Simulation summary

At the r²SCAN+rVV10 level, tungsten sulfide (WS2) [#194] (in the WSe2 lattice) (remark: without LO-TO splitting) shows a highest zone-center phonon frequency of 415 cm⁻¹. When WS2 (P63/mmc) is measured, the highest zone-centre phonon is 438 cm⁻¹ (at 300 K, by infrared reflectance, on a pressed pellet).